## TaWMoS6 in #8
PBE+D3(BJ) results
a-axis lattice constant: 11.95 Å
lattice parameter b: 3.210 Å
cell parameter along the c axis: 9.482 Å
density ρ: 6.853 g/cc
mean nearest-neighbour distance: 2.412 Å
conventional unit cell angle β: 119.5 degrees

## Ga2AsCl in #31
revPBE+D3(BJ) results
remark: doubtful: the cell's symmetry or starting geometry may have kept it from a lower structure
density of states within about 0.2 eV of the Fermi energy: 0.049 states/eV per atom

## khatyrkite (Al2Cu), (101) surface, 9.5 Å thick
GGA-PBEsol results
density of states within about 0.2 eV of the Fermi energy: 0.403 states/eV per atom

## GaAlNP in #156, (11-20) surface, 3.5 Å thick
GGA-PBE results
surface energy: 0.29 J m⁻²

## CdZnSe2 in #156, (11-20) surface, 8.3 Å thick
HSE06@PBE results
theoretical minimum direct band gap: 2.658 eV
expt.: bulk CdZnSe2 (alloy, F-43m): band gap = 2.1 eV (experimental value quoted from Adachi's 2009 compilation)

## WSeTe in #186, 2D sheet, 1L
DFT-LDA results
theoretical minimum direct band gap: 1.286 eV

## Zn4Sn3GeO12 in Cm
rigid-ion Morse (force field) results
average volume per atom: 16.0 A^3/atom

## BiSbS2I2 in Pmn21, sheet, 1 layer
PBE+D3 results
theoretical E_g: 1.59 eV

## 3C-SiC in #216, indium replacing silicon, 1 of 16 replaced
LAK results
remark: doubtful: it includes the strain energy of another functional's geometry
substitutional energy: 4.52 eV

## Y2TaNbO8 in #5, neutral oxygen monovacancy (site 3 of 4), vs. pure elements, 24 atoms/cell
RPBE results
remark: doubtful: it includes the strain energy of another functional's geometry
formation enthalpy: 5.90 eV

## Mn3Fe4 in #166, cobalt replacing iron (next to 1 Fe and 7 Mn), with 25% cobalt
GGA-PBEsol results
density of states within about 0.4 eV of the Fermi energy: 1.240 states/eV per atom
spin polarization ratio near the Fermi energy: 36.75 %
M_tot per cell: 11.78 μB
largest single-site spin moment (m_max): 1.980 μB

## KBiTe2 in #166, at a (0001) biaxial strain of -0.8%
HSE results
theoretical widest gap in the density of states around E_F: 1.775 eV
theoretical HOMO-LUMO energy gap ΔE_HL: 1.775 eV

## LiSn2As2, thin (11-20)-oriented layer, ~8 Å thick
r²SCAN results
density of states within about 0.2 eV of the Fermi energy: 0.251 states/eV per atom

## CsRbCd2F6 in Fm-3m
GGA-PBE results
static k value: 13.1

## Cd5S3Se2 in #8, neutral cadmium monovacancy (site 1 of 5), supercell of 30 atoms
r²SCAN results
remark: doubtful: the moment doesn't fit the electron count, so bands are partly filled on this k-mesh
theoretical widest gap in the density of states around E_F: 1.150 eV
theoretical HOMO-LUMO energy gap ΔE_HL: 0.000 eV

## byströmite (MgSb2O6)
HSEsol results
theoretical E_g: 3.06 eV
expt.: band gap = 4.05 eV (powder, UV-vis diffuse reflectance)